NbS6Sn2 (C2/m, monoclinic) / TM (remark: doubtful: it includes the strain energy of another functional's geometry) / ΔHf: -0.7 eV/atom
InPd6Te (P4/mmm, tetragonal), uniaxially strained by +1% along [110] / r²SCAN / volume per atom: 16 Å³/atom
Ta5WRu4 (P4/mmm) / r²SCAN / mass per unit volume: 15.55 g cm⁻³ / mean nearest-neighbor separation: 2.733 Å / lattice parameter a: 3.196 Å / c-axis length: 15.61 Å / mean distance between the tantalum site and the 8 closest atoms: 2.747 Å
N5NbTi4 (I4/mmm, tetragonal) / TM (remark: doubtful: it includes the strain energy of another functional's geometry) / ΔHf: -1.7 eV/atom
Os2Fe4GaSn (Amm2), -2.4% biaxial strain in the (010) plane / LDA / calculated VBM–CBM gap: 0.0 eV
Al2As5Ga5Sb2 (R3m, rhombohedral), uniaxially strained by +4.5% along [0001] / PBEsol / E(ε) − E(0): 16.89 meV/atom / tension-positive uniaxial stress: 4.944 GPa
B2Co2La (I4/mmm, tetragonal), uniaxially strained by -1.5% along [001] / r²SCAN / lattice parameter a: 3.594 Å / c-axis length: 10.10 Å / mass per unit volume: 7.086 g cm⁻³ / mean nearest-neighbor separation: 2.194 Å / min. B–1NN distance: 1.978 Å / maximum distance from B to its first-shell neighbors: 1.978 Å [expt.: unstrained B2Co2La (ThCr2Si2 type, I4/mmm): a = 3.61, c = 10.2 Å (polycrystal, powder X-ray diffraction)]
Ag2GeS3 (Cmc21, orthorhombic), (100)-plane biaxial strain: +1.6% / HSE06 / lattice parameter a: 11.73 Å / b-axis length: 7.170 Å / c-axis length: 6.542 Å / mass per unit volume: 4.642 g cm⁻³ / mean nearest-neighbor separation: 2.318 Å / min. Ge–1NN distance: 2.173 Å [expt.: Ag2GeS3 (Cmc21): a = 11.788, b = 7.075, c = 6.343 Å (300 K, synchrotron powder XRD, on the paper's own axes); unstrained Ag2GeS3 (orthorhombic, Cmc21): density 4.82 g/cm³ (experimental)]
MgHf2B6 (P6/mmm) / LDA / volume per atom: 9 Å³/atom
C2OsU2 (I4/mmm, tetragonal), (001)-plane biaxial strain: +1.2% / r²SCAN (remark: doubtful) / volume per atom: 15 Å³/atom
FeHfMnRh (P-42m, tetragonal) / SCAN+rVV10 (remark: doubtful: it includes the strain energy of another functional's geometry) / ΔHf: -0.4 eV/atom
CaCuO2 (Cmmm, orthorhombic), (010)-plane biaxial strain: +1.5% / HSE06 / volume per atom: 12 Å³/atom
Co3Ge3PdSi (Cm, monoclinic) / HLE17 / D(E) averaged from about 0.2 eV below to about 0.2 eV above EF: 0.580 states/eV per atom
Zn3GeS2Se2 (Cmmm) / PET-OMat-S (machine-learned potential) (remark: without LO-TO splitting) / highest Γ-point phonon frequency: 218 cm^-1
Y3Cu4Ge4 (Immm), +3% uniaxial strain along [001], other dimensions held / HSE06 / E(ε) − E(0): 9.602 meV/atom / tension-positive uniaxial stress: 5.589 GPa
C7F5N (Pc) / rSCAN / calculated minimum direct energy gap: 4.003 eV